Computed values

Within PBEsol, Cu3Au-type Pt₃V (remark: doubtful) is found to have an average Fermi velocity of 2.532 10⁵ m/s.

SnHfO₄ (space group P4/mmm, no. 123) (under 8 GPa pressure) was studied in HSE06@PBE, where its calculated direct gap Eg,dir equals 2.744 eV.

wurtzite ZnS (space group P63mc) (+0.8% uniaxial strain along [11-20]) was studied in LDA, where its volume equals 18.6 Å³ per atom. Experimentally, unstrained ZnS (P63mc) has a volume of 19.81 Å³/atom (diffraction).

bcc Ni was studied in PBEsol (remark: doubtful: the cell is unstable against strain in DFT), where its elastic stiffness constant C11 equals 165.4 GPa, its elastic stiffness constant C12 equals 248.8 GPa and its elastic stiffness constant C44 equals 175.3 GPa.

SnZrMg₄O₈ (space group F-43m, no. 216) was studied in PBEsol, where its Poisson's ratio (Voigt–Reuss–Hill average) equals 0.316, its longitudinal sound speed in the polycrystalline material equals 7.211 km s⁻¹, its polycrystalline shear wave velocity equals 3.738 km s⁻¹ and its Debye temperature from elastic constants equals 553.9 K.

Within PBE, NaTl-type AlLi (+1% uniaxial strain parallel to [001]) is found to have a lowest zone-center optical phonon frequency (negative if imaginary) of 261.6 cm^-1.

PbSi₄Ge₅ (space group R3m, no. 160) was studied in PET-OMat-S (machine-learned potential) (remark: without LO-TO splitting), where its ω_max(Γ) equals 386 cm^-1.

Within PBE+D3(BJ), V₂SbAsS₆ (space group Cm, no. 8) is found to have a D(E) averaged from about 0.2 eV below to about 0.2 eV above EF of 0.530 states/eV per atom, a DOS spin polarization near EF of 99.55 % and a max. atomic spin moment ms of 1.815 μB.

Ni₂Si (space group P6₃/mmc, no. 194) (fixed Ni₂Ge cell) was studied in r2SCAN, where its magnetic moment per atom equals 0.00 Bohr magnetons per atom.

AlGaN₂ (space group Pm, no. 6) was studied in PBEsol, where its volume equals 10.9 Å³ per atom.

Nb₂O₅ (space group Pmmn, no. 59) (+1.5% equibiaxial strain in (010)) was studied in LDA, where its calculated band gap Eg equals 2.08 eV. Experiment gives Nb2O5 (phase not stated) a band gap of 3.4 eV (n-type).

Cs5Cl3Br2 (space group Cmmm) (+2% uniaxial strain along [010]) was studied in PBEsol, where its reciprocal of the direction-averaged inverse hole effective mass equals 1.186 m0, its energy relative to the unstrained structure equals 0.924 meV atom⁻¹ and its uniaxial stress σ (positive in tension) equals 0.447 GPa.

ZnCd₂Te₃ (space group I-4m2, no. 119) was studied in vdW-DF2, where its volume equals 37.2 Å³ per atom.

Within PBE, epsilon-V₄Ag₂O₁₁ (space group C2/m, no. 12) (+3% uniaxial strain parallel to [001]) (remark: doubtful) is found to have a reciprocal of the direction-averaged inverse hole effective mass of 1.930 m0.

VNbTa₂O₁₀ (space group Pm, no. 6) was studied in PBEsol (remark: doubtful), where its CBM effective mass equals 2.57 m0.

Within PET-MAD-S 1.6 (machine-learned potential), AuCoSe₄ (space group P2₁/c, no. 14) (+1% equibiaxial strain in (001)) is found to have a volume of 19.8 Å³ per atom.

Within PBE, a two-dimensional crystal of PtSnSe₂S₂ (under an in-plane biaxial strain of +1.5%) is found to have an electron affinity of 4.70 eV.

Within PBE, Bi₂GaTl (space group P3m1, no. 156) is found to have a density of 7.546 g/cm³, a mean nearest-neighbour (NN) spacing of 2.861 Å, a cell length a of 4.732 Å, a c-axis length of 7.854 Å and an average Tl-site bond length (4 nearest neighbors) of 2.988 Å.

Within PBEsol, HgGeSb₂ (space group R3m, no. 160) (-0.8% uniaxial strain parallel to [0001]) is found to have a calculated band gap Eg of 0.00 eV.

Within r2SCAN, Ti8Si5Ge3 (space group P2/m) is found to have a D(E) averaged from about 0.4 eV below to about 0.4 eV above EF of 0.513 states/eV per atom.

A sheet of Ga4TeSe2S was studied in r2SCAN, where its reciprocal of the direction-averaged inverse hole effective mass equals 0.227 m0.

TaTiSi₂ (space group Pmm2, no. 25) was studied in PBEsol, where its D(E) averaged from about 0.2 eV below to about 0.2 eV above EF equals 0.555 states/eV per atom and its average Fermi velocity equals 4.931 10⁵ m/s.

Within PBE+U, Tl₂FeF₈ (space group P2₁/c, no. 14) is found to have a cell length a of 6.133 Å, a unit-cell edge length b of 4.682 Å, a c-axis length of 12.31 Å and a β (conventional cell) of 108.1 deg.

Mg6Cu16Si7-type Ni₁₆Zr₆Ge₇ was studied in PBE, where its cell length a equals 11.65 Å. Experiment gives Ni16Zr6Ge7 (Fm-3m) a = 11.689 Å (Mg6Cu16Si7 type).